Crystal & Symmetry & System & Theory & Remark & Result & experimental value \\
\hline
hexagonal boron phosphide & P6₃/mmc & - & LDA+SOC & - & calculated band gap 0.00 eV & BP (phase not stated): band gap = 2.1 eV (indirect, approximate) \\
rhombohedral NbNaO₂ & R-3m & - & PW91 & doubtful & average Fermi velocity 3.717 10⁵ m/s & - \\
trigonal Ge₂S₃Se & P3m1 & in the Pt₂S₃Se lattice & vdW-DF-C09 & - & DOS near E_F (about ±0.2 eV) 0.196 states/eV per atom & - \\
tetragonal In₂NSb & P-4m2 & - & GGA-PBEsol & doubtful & DOS near E_F (about ±0.2 eV) 0.394 states/eV per atom; average Fermi velocity 5.556 10⁵ m/s & - \\
antifluorite potassium telluride & - & - & DFT-LDA & - & ρ_calc 2.750 g/cc; average nearest-neighbor distance 3.430 Å; a-axis length 7.922 Å; average distance from the Te site to its 8 nearest neighbors 3.430 Å & density = 2.51 g/cm³ (fluorite, X-ray), a = 8.15 Å (fluorite, X-ray diffraction) \\
hexagonal MoWTe₄ & P-6m2 & ε_biax = +1.6% in the (0001) plane & rev-vdW-DF2 & - & a-axis length 3.607 Å; cell parameter along the c axis 13.99 Å; ρ_calc 8.328 g/cc; average nearest-neighbor distance 2.751 Å; shortest Mo–neighbor distance in the first coordination shell 2.749 Å; longest Mo bond length in the first coordination shell 2.749 Å & - \\
ZnCNi3 & Pm-3m & on the lattice of MgCNi3 & LAK & - & magnetic moment 0.12 μ_B/atom & - \\
tetragonal CrTiSr₂O₆ & P4/mmm & - & PET-OMat-S (machine-learned potential) & - & volume per atom 12.0 Å^3/atom & - \\
cubic Mg₂SSe & F-43m & - & r2SCAN meta-GGA & - & calculated band gap 3.48 eV & - \\
RuCoAl2 & P4/mmm & - & GGA-PBEsol & - & bulk modulus B_0 204 GPa & - \\
rock-salt ZrN & Fm-3m & - & GGA-PBE & - & DOS near E_F (about ±0.2 eV) 0.339 states/eV per atom; average Fermi velocity 10.06 10⁵ m/s; Voigt–Reuss–Hill shear modulus 150.8 GPa; Young's modulus (Voigt–Reuss–Hill average) 376.7 GPa; elastic modulus C11 533.9 GPa; elastic modulus C12 108.4 GPa & shear modulus = 157 GPa (cubic rocksalt), Young's modulus = 392 GPa (polycrystal, sound velocity), C11 = 471 GPa (rock salt), C12 = 88 GPa (rock salt) \\
triclinic Na₄TeO₅ & P-1 & - & PBE0@PBE & - & calculated E_g (direct) 4.487 eV & - \\
orthorhombic Pt₂TaSc & Amm2 & - & AM05 & doubtful: it includes the strain energy of another functional's geometry & formation energy per atom -0.84 eV per atom & - \\
HfZrNbN3 & P3m1 & +1.5% biaxial strain in the (0001) plane & AM05 & - & DOS near E_F (about ±0.2 eV) 0.355 states/eV per atom & - \\
orthorhombic AlB₃N₄ & Imm2 & at 3 GPa & HSE03 & - & calculated band gap 3.44 eV & - \\
fcc copper & - & - & r2SCAN meta-GGA & - & bulk modulus B_0 164 GPa & bulk modulus = 140 GPa (fcc) \\
hexagonal WTaSe₂Te₂ & P-6m2 & -3% uniaxial deformation along [1-100] & rev-vdW-DF2 & - & volume per atom 23.2 Å^3/atom & - \\
monoclinic WSnS₂Se₂ & P2/m & at 4 GPa & LDA (VWN) & - & DOS near E_F (about ±0.2 eV) 0.428 states/eV per atom & - \\
hexagonal Zr₃Si₃N₈ & P-6 & in the Ti₃Si₃N₈ lattice & vdW-DF-cx & - & calculated E_g (direct) 1.356 eV & - \\
monoclinic W₂VNb & P2/m & -2.4% uniaxial deformation along [010] & GGA-PBE & - & volume per atom 15.8 Å^3/atom & - \\
LiAg3O2 & Ibam & +0.75% biaxial strain in the (001) plane & GGA-PBEsol & - & volume per atom 13.8 Å^3/atom & unstrained LiAg3O2 (Ibam): volume = 14.10 Å³/atom (diffraction) \\
trigonal Al₃P₂As & P3m1 & - & GGA-PBE & - & formation energy per atom -0.60 eV per atom & - \\
beta-titanium & - & - & SevenNet-0 (machine-learned potential) & - & volume per atom 17.2 Å^3/atom & volume = 17.68 Å³/atom (298 K, diffraction) \\
rhombohedral BiNbLi₂O₆ & R3 & - & PBE0@PBE & - & calculated band gap 3.52 eV & - \\